* ScCu2AlO4 (C2/m), +0.5% biaxial strain in the (001) plane: DFT (PBE) calculated energy gap 2.03 eV
* lithium metagermanate (Cmc2₁, no. 36), biaxial ε∥ = -2.4%, (001) plane: PET-MAD-S 1.6 (machine-learned potential) average volume per atom 10.2 Å3/atom; vs experimental value: unstrained Li2GeO3 (Cmc21): volume 10.66 Å³/atom (diffraction)
* barium monosilicide (Cmcm, no. 63): SevenNet-0 (machine-learned potential) average volume per atom 31.8 Å3/atom; vs experimental value: volume 30.97 Å³/atom (diffraction)
* lithium iron nitride (Ibam, no. 72): RPBE average volume per atom 9.3 Å3/atom
* Ta₆CN₂ (P-31m, no. 162), ordered P-31m structure with 33% unlike-atom pairs: PET-OMat-S (machine-learned potential) average volume per atom 13.6 Å3/atom
* LiFeSb (P4/nmm): DFT (PBEsol) near-Fermi-level density of states (DOS, window half-width ≈ 0.2 eV) 0.592 states/eV per atom, electron spin polarization in an energy window around EF 3.18 %, maximum local spin moment 2.176 μ_B
* Ge₂SbInO₅ (P3m1, no. 156): rev-vdW-DF2 average volume per atom 15.9 Å3/atom
* ordered Ge₁.₅Si₁.₅N₄ (R3, no. 146), biaxial ε∥ = -2.4%, (10-10) plane: PET-OMat-S (machine-learned potential) energy relative to the unstrained structure 17.19 meV/atom, mean in-plane normal stress in the tension-positive convention -10.96 GPa